First-principles data

With HSE06, we obtain for Nb2VMo5 (space group I4/mmm) a density of states within about 0.4 eV of the Fermi energy of 0.467 states/eV per atom. With HSE06, we obtain for Na5CuAs2 (space group C2/m) a median of the optical transition energies of 3.957 eV. With r²SCAN, we obtain for a Ni substitutional on Pd (site 1 of 2) in D022 Pd3In (1 in every 24 substituted) a substitutional energy of 0.70 eV. Calculations on the (11-20) surface of MgCdSSe (space group P3m1) (10.4 Å film) with HSE06 yield an E_surf of 0.41 J/m2. Calculations on the neutral Hf self-interstitial in MgHfO3 (space group R-3) (40 atoms per supercell) with PBEsol (remark: doubtful: differences from other cells or methods may come from unequal k-meshes, smearings or other settings) yield a highest spin magnetic moment among all atomic sites of 0.415 Bohr magnetons. With LDA, we obtain for neutral Pd on the Bi site in Pd5BiSe (space group P4/mmm) (28-atom supercell, elemental reference states) (remark: doubtful: it includes the strain energy of another functional's geometry) an energy of formation of 1.47 eV. Calculations on Ti8FeCo3In4 (space group P1) with r²SCAN yield a ΔEf of -0.23 eV per atom. With HSE06, we obtain for a H substitutional on O (1-fold site) in Ag3AsO4 (space group R3c) (1 in every 16 substituted) a theoretical largest energy gap near the Fermi level of 1.514 eV and a theoretical electronic gap between occupied and empty levels of 0.000 eV. Experiment gives undoped Ag3AsO4 (P-43n) a band gap of 1.55 eV (powder, diffuse reflectance).